First-principles data

crystal; space group; case; method; remark; result; observed
HfNbSnC; P-3m1; -; WC; -; average DOS within approximately ±0.2 eV of the Fermi level 0.367 states/eV per atom; -
TiZrGe; Ima2; at the lattice parameters of TiNbGe; r2SCAN; -; "average DOS within approximately ±0.2 eV of the Fermi level 0.469 states/eV per atom; direction-averaged ωp 3.449 eV; product of resistivity and electron mean free path, averaged over directions 19.06 10⁻¹⁶ Ω m²"; -
Ti2TaSn; Cmcm; -; HSE06; -; average DOS within approximately ±0.2 eV of the Fermi level 0.673 states/eV per atom; -
Ta2Ge; I4/mmm; at the lattice parameters of Ta2Sn; HSE06; -; "average DOS within approximately ±0.2 eV of the Fermi level 0.315 states/eV per atom; mean Fermi velocity ⟨vF⟩ 7.068 10⁵ m/s"; -
SrZnGa4; P6/mmm; -; rMS-RPBEl; -; average DOS within approximately ±0.2 eV of the Fermi level 0.394 states/eV per atom; -
HfZrRu2Sb2; P-4m2; uniaxially strained by +2.4% along [110], zero transverse strain; r2SCAN; -; "average DOS within approximately ±0.2 eV of the Fermi level 1.270 states/eV per atom; strain-induced change in total energy 8.255 meV per atom; stress along the uniaxial loading direction (positive for tension) 5.087 GPa"; -
ScCo2Sn; Fm-3m; biaxially strained by +1.5% in the (001) plane; MS1; -; "average DOS within approximately ±0.2 eV of the Fermi level 0.840 states/eV per atom; mean Fermi velocity ⟨vF⟩ 2.857 10⁵ m/s; spin polarisation near the Fermi level -43.46 %; maximum spin magnetic moment on a single atom 1.125 μ_B; strain-induced change in total energy 4.302 meV per atom; mean in-plane normal stress in the tension-positive convention 2.997 GPa"; unstrained ScCo2Sn (Fm-3m): ordered moment = 0.55 μB (for Co, magnetization at 5 K)
RuNiZn2; P4/mmm; at the lattice parameters of FeNiZn2; r2SCAN; -; "average DOS within approximately ±0.2 eV of the Fermi level 0.817 states/eV per atom; mean Fermi velocity ⟨vF⟩ 3.831 10⁵ m/s"; -
ordered Sn0.25Ge0.75; P-4m2; -; TPSS; -; average DOS within approximately ±0.2 eV of the Fermi level 0.052 states/eV per atom; -
PtPd3; Cmmm; -; PBEsol; -; "average DOS within approximately ±0.2 eV of the Fermi level 2.007 states/eV per atom; mean Fermi velocity ⟨vF⟩ 2.724 10⁵ m/s; VRH shear modulus G 62.17 GPa; aggregate Young's modulus Y (VRH) 170.9 GPa; Poisson's ratio (Voigt–Reuss–Hill average) 0.375; vL (polycrystal) 4.609 km/s"; -
InAl2NAs2; Cm; at 12 GPa; r²SCAN+SOC; -; average DOS within approximately ±0.2 eV of the Fermi level 0.052 states/eV per atom; -
NbRuRhAl; P4mm; -; HSE06; -; "average DOS within approximately ±0.2 eV of the Fermi level 0.451 states/eV per atom; mean Fermi velocity ⟨vF⟩ 5.240 10⁵ m/s"; -
LaCu4; I4/mmm; -; r²SCAN+D4+SOC; -; average DOS within approximately ±0.2 eV of the Fermi level 0.411 states/eV per atom; -
Ga3AsBi2; P3m1; -; HSE06; -; average DOS within approximately ±0.2 eV of the Fermi level 0.045 states/eV per atom; -
Zr2Nb2CoIrSi4; C222; -; r2SCAN; -; "average DOS within approximately ±0.2 eV of the Fermi level 0.718 states/eV per atom; spin polarisation near the Fermi level 2.63 %; maximum spin magnetic moment on a single atom 1.495 μ_B"; -
BaMgCuAs2; I-4m2; -; PBEsol; -; "average DOS within approximately ±0.2 eV of the Fermi level 0.453 states/eV per atom; VRH shear modulus G 27.26 GPa; aggregate Young's modulus Y (VRH) 70.10 GPa; c11 107.9 GPa; c12 29.48 GPa; c13 43.59 GPa"; -
WFeIrRh; I-4m2; -; PBEsol; -; "average DOS within approximately ±0.2 eV of the Fermi level 0.692 states/eV per atom; mean Fermi velocity ⟨vF⟩ 4.286 10⁵ m/s; spin polarisation near the Fermi level 0.33 %; VRH shear modulus G 158.8 GPa; aggregate Young's modulus Y (VRH) 404.5 GPa; c11 411.7 GPa"; -
Pt6AuMn; Fm-3m; -; AM05; "not the ground state; doubtful"; average DOS within approximately ±0.2 eV of the Fermi level 1.009 states/eV per atom; -
anti-ThCr2Si2-type Gd2BiO2; -; [001] axis strained uniaxially by -0.5%; r2SCAN; -; "average DOS within approximately ±0.2 eV of the Fermi level 0.127 states/eV per atom; spin polarisation near the Fermi level -3.10 %; maximum spin magnetic moment on a single atom 6.913 μ_B; strain-induced change in total energy 0.179 meV per atom; stress along the uniaxial loading direction (positive for tension) -0.520 GPa"; -
Cu2VTeS3; Cm; -; rVV10; -; average DOS within approximately ±0.2 eV of the Fermi level 0.598 states/eV per atom; -
RhIn2; P4/mmm; on the lattice of CoIn2; HSE06; -; "average DOS within approximately ±0.2 eV of the Fermi level 0.339 states/eV per atom; mean Fermi velocity ⟨vF⟩ 10.23 10⁵ m/s"; -
Zr2Ta2C3Si; Imm2; -; rev-vdW-DF2; -; average DOS within approximately ±0.2 eV of the Fermi level 0.280 states/eV per atom; -
ReRh2; Cmcm; biaxially strained by +1% in the (010) plane; PBEsol; -; "average DOS within approximately ±0.2 eV of the Fermi level 0.647 states/eV per atom; strain-induced change in total energy 5.785 meV per atom; mean in-plane normal stress in the tension-positive convention 6.567 GPa"; -
Ta4W3; P6/mmm; -; PBEsol; -; "average DOS within approximately ±0.2 eV of the Fermi level 0.810 states/eV per atom; VRH shear modulus G 83.29 GPa; aggregate Young's modulus Y (VRH) 224.4 GPa; c11 389.8 GPa; c12 177.5 GPa; c13 170.5 GPa"; -